{"formula": "In2TeSe", "sg": "P-3m1", "xc": "GW (G0W0@r2SCAN)", "theoretical direct gap E_g,dir [eV]": 1.042}
{"formula": "bismuth-IV", "case": "-2.25% (010) biaxial strain", "xc": "DFT (PBEsol)", "near-Fermi-level density of states (DOS, window half-width ≈ 0.2 eV) [states/eV per atom]": 0.529, "direction-averaged in-plane stress σ_ip (positive for tension) [GPa]": -2.100}
{"formula": "Ga2B4N5Sb", "sg": "P3m1", "xc": "hybrid DFT (HSE06)", "theoretical band-gap energy [eV]": 0.0}
{"formula": "carbon ditelluride (CTe2)", "sg": "Pbcn", "case": "external pressure of 1 GPa", "xc": "evGW0@r2SCAN", "theoretical band-gap energy [eV]": 1.5}
{"formula": "MgCo2O3", "sg": "Cmmm", "xc": "HISS", "max. atomic spin moment m_s [μB]": 0.914}
{"formula": "RbVBr6", "sg": "F-43m", "case": "on the lattice of CsVBr6", "xc": "DFT (r2SCAN)", "energy at which optical absorption first reaches 10 per micrometre [eV]": 1.050, "reflectivity at 589 nm [%]": 5.359, "refractive index at 589 nm": 0.949, "k at 589 nm": 0.461, "refractive index at 193 nm": 1.489, "k at 193 nm": 0.088}
{"formula": "Rb3NbSe3Te", "sg": "Cc", "xc": "DFT (PBEsol)", "formation energy per atom [eV atom⁻¹]": -1.0}
{"formula": "Mn3Al5", "sg": "Cmmm", "case": "-0.75% biaxial strain in the (001) plane", "xc": "DFT (PBEsol)", "magnetic moment [μB/atom]": 0.0}
{"formula": "ZrTaMo4", "sg": "Cmmm", "case": "+2.4% shear strain between [010] and [001]", "xc": "DFT (r2SCAN)", "mean NN distance [Å]": 2.723, "min. Ta–1NN distance [Å]": 2.819, "maximum first-shell bond length around tantalum [Å]": 3.209}
{"formula": "krypton (Kr)", "sg": "P63/mmc", "case": "+2% uniaxial strain parallel to [1-100]", "xc": "rVV10", "wavenumber of the lowest-lying optical phonon at the Brillouin zone centre (negative if imaginary) [1/cm]": 30.48}
{"formula": "HfZrTi2O8", "sg": "Cm", "xc": "DFT (LDA)", "remark": "doubtful: it includes the strain energy of another functional's geometry", "formation energy per atom [eV atom⁻¹]": -3.6}
{"formula": "Cs3NaS4", "sg": "Immm", "xc": "B1WC", "theoretical direct gap E_g,dir [eV]": 2.810}
{"formula": "C7H6N4S", "sg": "P-1", "xc": "r2SCAN+rVV10", "formation energy per atom [eV atom⁻¹]": 0.1}
{"formula": "Ba2Ca4TiO8", "sg": "I4/mmm", "xc": "DFT (PBEsol)", "cell volume per atom [Å³/atom]": 16}
{"formula": "sulfur (S)", "sg": "P42/mnm", "xc": "SCAN+rVV10", "cell volume per atom [Å³/atom]": 23, "expt.": "S (Fddd): volume 25.76 Å³/atom (298 K, diffraction)"}
{"formula": "NiPtF6", "sg": "R-3", "xc": "DFT (r2SCAN)", "magnetic moment [μB/atom]": 0.2, "expt.": "saturation moment per atom 0.136 μB (LiSbF6 type, 4.2 K, magnetization vs 1/H)"}